Simulation summary

Within HSE06, SrZn₅Se₆ in C2/m is found to have a volume of 22 Å³ per atom.
SiS in Cmc2₁ (+2.25% [100] uniaxial strain) was studied in rVV10, where its lattice constant a equals 3.433 Å, its lattice constant b equals 13.21 Å, its lattice constant c equals 3.973 Å, its density equals 2.217 g/cm³, its mean distance to the nearest neighbour equals 2.195 Å and its shortest distance from S to its first shell of neighbours equals 2.195 Å. As measured, unstrained SiS (phase not stated) has a density of 1.85 g/cm³.
Within r2SCAN, TlSeS in P2₁/c is found to have a theoretical band gap of 0.8 eV.
Ge₄SSe₂Te in Pm (+3% shear deformation between [010] and [100]) was studied in rev-vdW-DF2 (remark: doubtful), where its electron effective mass equals 0.27 electron masses.
PbSnZn2Te4 in C2/m (on the lattice of CdSnZn2Te4) was studied in PBEsol, where its theoretical band gap equals 0.0 eV.
Within PET-OMAD-S (machine-learned potential), Ti₄ZnRh in P4/nmm (-1.5% [110] uniaxial strain) is found to have a volume of 15 Å³ per atom.
Within PBEsol, V₃Fe in Pm3̄n is found to have a volume of 12 Å³ per atom.
Within HSE06, BaCaZnSe₃ in P2₁/m is found to have a theoretical band gap of 2.8 eV.
SrAuBi in I4₁md was studied in TM (remark: doubtful: it includes the strain energy of another functional's geometry), where its formation energy equals -0.6 eV per atom.
BaHgSb₂ in P4/nmm was studied in optB88-vdW, where its volume equals 33 Å³ per atom.
Within HISS, a 2D sheet of HfSnTeS₃ (remark: doubtful: this k-mesh is coarse for a metal) is found to have a work function of 5.8 eV.
h-ZrRuP was studied in PBEsol, where its formation energy equals -1.2 eV per atom.
Within r2SCAN, Y₂NiO₄ in I4/mmm (remark: doubtful) is found to have a hole mass (harmonic mean over directions) of 0.778 m_e.
Li₁₄P₂N₆O₃ in P3̄ (+2.4% (0001) biaxial strain, out-of-plane dimension fixed) was studied in PBEsol, where its theoretical band gap equals 3.5 eV.
Within r2SCAN, Rb₂K₂Ag₂AsP in P1 (67% unlike-species pairs, P1 ordering) is found to have a volume of 31 Å³ per atom.
ordered Cd₀.₅Zn₀.₅S in Amm2 was studied in r2SCAN (remark: doubtful: two programs disagree under PBEsol), where its extinction coefficient at 193 nm equals 1.732.
FePd₄Ni₄ in C2/m (biaxial ε∥ = +2%, (100) plane) was studied in PBEsol, where its density of states within about 0.2 eV of the Fermi level equals 1.181 states/eV per atom, its spin polarisation near the Fermi level equals -73.50 %, its largest spin moment on one atom equals 3.165 μB, its energy relative to the unstrained cell equals 11.43 meV/atom and its mean in-plane stress, positive in tension equals 6.996 GPa.
Rb2NiF5 in P4/mmm (spins alternating (001) planes) was studied in HSE06, where its theoretical band gap equals 3.4 eV.
TaTiMo₅Pd in Immm was studied in PBEsol, where its density of states within about 0.2 eV of the Fermi level equals 0.962 states/eV per atom.
Ag₂ZrCl₆ in R3̄ was studied in PET-MAD-S 1.6+D3(BJ) (machine-learned potential), where its elastic constant C44 equals 6.99 GPa, its Poisson's ratio (Hill average) equals 0.351, its longitudinal speed of sound in a polycrystal equals 2.783 km/s, its transverse speed of sound in a polycrystal equals 1.333 km/s and its elastic Debye temperature equals 153.8 K.
Within SevenNet-0 (machine-learned potential), LaNi₃PtGa₆ in Amm2 is found to have a formation energy of -0.6 eV per atom.
Within HISS, Ta6FeSb2 in P-62m is found to have a lowest optical phonon at the zone centre (negative if imaginary) of 60.31 cm⁻¹.
VRuCoCd in P4mm was studied in PBEsol+DMFT, where its largest lasting moment of a d shell in the paramagnet equals 0.285 μB, its largest instantaneous moment of a d shell equals 1.783 μB and its mass enhancement of the quasiparticles equals 1.460.
Within HSE06, Hf₄NiAs in P4/mcc is found to have a density of states within about 0.4 eV of the Fermi level of 0.572 states/eV per atom.
Within MACE-MPA-0 (machine-learned potential), Ti₃Ge in Pm3̄n is found to have a lowest optical phonon at the zone centre (negative if imaginary) of 157.2 cm⁻¹.
CoNiSi in P6₃/mmc was studied in PBEsol, where its formation energy equals -0.5 eV per atom.
Within r2SCAN, La₄SbP₂Te in P2/m is found to have a density of states within about 0.2 eV of the Fermi level of 0.322 states/eV per atom, a shear modulus (Hill average) of 38.75 GPa, a Young's modulus (Hill average) of 97.29 GPa, a Poisson's ratio (Hill average) of 0.255, a longitudinal speed of sound in a polycrystal of 4.515 km/s and a transverse speed of sound in a polycrystal of 2.588 km/s.
Within PBEsol, A15 Nb is found to have a volume of 18 Å³ per atom. Experiment gives Nb (Im-3m) a volume of 18.56 Å³/atom (diffraction).
Within PBEsol, Cd₃ZnS₂Te₂ in Pmm2 is found to have an electron effective mass of 0.07 electron masses.
Within OFR2, Sc₅SnTe₄ in I4/m (remark: doubtful: it includes the strain energy of another functional's geometry) is found to have a formation energy of -1.1 eV per atom.
C₃₄H₂₀F₄O₂ in P1̄ (at 4.5 GPa) was studied in r²SCAN+rVV10 (remark: doubtful), where its hole mass (harmonic mean over directions) equals 1.432 m_e.
Within PBEsol, SrSnSe₂ in Pmc2₁ (remark: doubtful: the gap is so narrow that the bands may be crossed or inverted) is found to have a theoretical band gap of 0.1 eV.